PBE+U gives a (101)-oriented surface of rutile O2Ti (No. 136) (9.9 Å thin film) a VBM depth below vacuum of 6.7 eV. Measurements on O2Ti (P42/mnm) find an ionisation energy of 8.2 eV ((110) face).

PW91 predicts that a sheet of Zr2N2ClBr (remark: doubtful) has a VBM depth below vacuum of 6.7 eV.